C6H11Cd2Cl5N2O3 (P-1): calculated and measured properties

### Volume
| source | value | notes |
|---|---|---|
| expt. | 13.33 Å³/atom | 296 K, diffraction |
| r²SCAN+rVV10 | 12.64 Å³/atom | calculated |